DFT results

| compound | space group | observed | method | result |
|---|---|---|---|---|
| cubic GeTe | Fm-3m | density = 6.16 g/cm³ (cubic, 298 K), a = 6.01 Å (rocksalt) | DFT (PBEsol) | mass per unit volume 6.449 g/cm3; avg. NN distance r_NN 2.954 Å; cell parameter a 5.908 Å; ⟨d⟩ from the Ge site to its 6 NNs 2.954 Å |
| Ta2VSi6 | C222 | - | DFT (PBEsol) | mass per unit volume 7.791 g/cm3; avg. NN distance r_NN 2.516 Å; cell parameter a 4.672 Å; length of lattice vector b 8.184 Å; lattice parameter c 6.481 Å; ⟨d⟩ from the V site to its 10 NNs 2.632 Å |
| BaLaBi2Sb2 | Cm | - | DFT (PBE) | mass per unit volume 7.203 g/cm3; avg. NN distance r_NN 3.201 Å; cell parameter a 10.40 Å; length of lattice vector b 4.350 Å; lattice parameter c 9.889 Å; angle between the a and c axes of the conventional cell 104.9 deg |
| TaMoS2Se2 | P-6m2 | - | PBE+D3(BJ) | mass per unit volume 7.177 g/cm3; avg. NN distance r_NN 2.501 Å; cell parameter a 3.285 Å; lattice parameter c 12.35 Å; ⟨d⟩ from the Mo site to its 6 NNs 2.432 Å |
| Sc2BiAlO6 | P-6m2 | - | DFT (r2SCAN) | mass per unit volume 5.411 g/cm3; avg. NN distance r_NN 2.039 Å; cell parameter a 3.555 Å; lattice parameter c 11.83 Å; ⟨d⟩ from the Bi site to its 3 NNs 2.053 Å |
| NbSiC2 | P3m1 | - | DFT (PBEsol) | mass per unit volume 4.958 g/cm3; avg. NN distance r_NN 1.959 Å; cell parameter a 3.198 Å; lattice parameter c 21.93 Å; ⟨d⟩ from the Nb site to its 4 NNs 2.065 Å |
| Nb6AlP | Pm-3 | - | DFT (PBEsol) | mass per unit volume 7.840 g/cm3; avg. NN distance r_NN 2.581 Å; cell parameter a 5.070 Å; ⟨d⟩ from the P site to its 12 NNs 2.826 Å |
| CuAl | Pm-3m | CuAl (η, C2/m): density = 5.31 g/cm³ | DFT (PBE) | mass per unit volume 5.606 g/cm3; avg. NN distance r_NN 2.592 Å; cell parameter a 2.993 Å; ⟨d⟩ from the Cu site to its 8 NNs 2.592 Å |
| TiTaNbN3 | C2/m | - | DFT (r2SCAN) | mass per unit volume 9.745 g/cm3; avg. NN distance r_NN 2.144 Å; cell parameter a 5.325 Å; length of lattice vector b 9.302 Å; lattice parameter c 5.318 Å; angle between the a and c axes of the conventional cell 109.7 deg |
| ordered PbCl0.4Br1.6 | P4/n | - | DFT (PBEsol) | mass per unit volume 6.584 g/cm3; avg. NN distance r_NN 3.027 Å; cell parameter a 11.29 Å; lattice parameter c 6.908 Å; ⟨d⟩ from the Pb site to its 8 NNs 3.104 Å |
| Ru2CuNi | Pmmm | - | DFT (PBEsol) | mass per unit volume 11.03 g/cm3; avg. NN distance r_NN 2.533 Å; cell parameter a 2.554 Å; length of lattice vector b 3.745 Å; lattice parameter c 5.106 Å; ⟨d⟩ from the Cu site to its 14 NNs 2.738 Å |
| Hf2WNbO8 | Cmmm | - | DFT (LDA) | mass per unit volume 8.994 g/cm3; avg. NN distance r_NN 2.014 Å; cell parameter a 6.728 Å; length of lattice vector b 6.876 Å; lattice parameter c 6.080 Å; ⟨d⟩ from the Nb site to its 6 NNs 2.051 Å |
| LiAuSb | P-43m | - | DFT (LDA) | mass per unit volume 8.615 g/cm3; avg. NN distance r_NN 2.729 Å; cell parameter a 6.309 Å |
| Ag3Zn3AlSn | Pm | - | DFT (PBEsol) | mass per unit volume 7.985 g/cm3; avg. NN distance r_NN 2.692 Å; cell parameter a 3.113 Å; length of lattice vector b 8.287 Å; lattice parameter c 5.365 Å; angle between the a and c axes of the conventional cell 90.05 deg |
| MoCu | P4/nmm | - | DFT (PBEsol) | mass per unit volume 9.687 g/cm3; avg. NN distance r_NN 2.551 Å; cell parameter a 3.158 Å; lattice parameter c 5.481 Å; ⟨d⟩ from the Mo site to its 14 NNs 2.807 Å |
| Tl2As2HfS6 | P-3 | - | DFT (PBE) | mass per unit volume 5.256 g/cm3; avg. NN distance r_NN 2.486 Å; cell parameter a 6.737 Å; lattice parameter c 7.471 Å; ⟨d⟩ from the Hf site to its 6 NNs 2.559 Å |
| LiGaAs2O7 | C2 | a = 6.638, b = 8.181, c = 4.696 Å (single crystal, 293 K, single-crystal X-ray diffraction, on the paper's own axes); LiGaAs2O7 (monoclinic): density = 4.543 g/cm³ (X-ray density from lattice parameters) | DFT (PBE) | mass per unit volume 4.307 g/cm3; avg. NN distance r_NN 1.763 Å; cell parameter a 6.752 Å; length of lattice vector b 8.345 Å; lattice parameter c 4.780 Å; angle between the a and c axes of the conventional cell 104.2 deg |
| In2GaSc2Sb5 | Imm2 | - | DFT (PBE) | mass per unit volume 4.702 g/cm3; avg. NN distance r_NN 2.806 Å; cell parameter a 4.599 Å; length of lattice vector b 23.11 Å; lattice parameter c 6.632 Å; ⟨d⟩ from the Sc site to its 4 NNs 2.867 Å |
| SrCaTi2O6 | Imm2 | - | DFT (LDA) | mass per unit volume 4.756 g/cm3; avg. NN distance r_NN 2.014 Å; cell parameter a 5.405 Å; length of lattice vector b 7.595 Å; lattice parameter c 5.433 Å; ⟨d⟩ from the Ti site to its 6 NNs 1.936 Å |
| Na3AsS3 | R3c | Na3AsS3 (P213): density = 2.47 g/cm³ | DFT (PBEsol) | mass per unit volume 2.630 g/cm3; avg. NN distance r_NN 2.510 Å; cell parameter a 11.36 Å; lattice parameter c 8.139 Å; ⟨d⟩ from the Na site to its 3 NNs 2.822 Å |
| TaPdGe | P-62m | - | DFT (PBE) | mass per unit volume 12.37 g/cm3; avg. NN distance r_NN 2.571 Å; cell parameter a 6.581 Å; lattice parameter c 3.864 Å; ⟨d⟩ from the Ta site to its 11 NNs 2.897 Å |
| TlAlO2 | Fd-3m | - | DFT (PBE) | mass per unit volume 6.594 g/cm3; avg. NN distance r_NN 2.154 Å; cell parameter a 8.096 Å; ⟨d⟩ from the Tl site to its 20 NNs 3.416 Å |
| ordered SnS0.25Te1.75 | Pm | - | rev-vdW-DF2 | mass per unit volume 5.999 g/cm3; avg. NN distance r_NN 2.839 Å; cell parameter a 7.127 Å; length of lattice vector b 4.282 Å; lattice parameter c 12.71 Å; angle between the a and c axes of the conventional cell 92.01 deg |
| CdPbSeTe | R3m | - | DFT (PBE) | mass per unit volume 7.462 g/cm3; avg. NN distance r_NN 3.008 Å; cell parameter a 4.364 Å; lattice parameter c 21.30 Å; ⟨d⟩ from the Pb site to its 6 NNs 3.179 Å |